First-principles data

compound & symmetry & measured & functional & bulk modulus [GPa] \\
\hline
ordered Mg0.5Zn0.5Ni & No. 225 & - & LDA & 173 \\
BN & Fm-3m & BN (zinc blende, F-43m): bulk modulus 395 GPa (single crystal, 295 K, x-ray diffraction in diamond anvil cell) & r2SCAN+rVV10 & 400 \\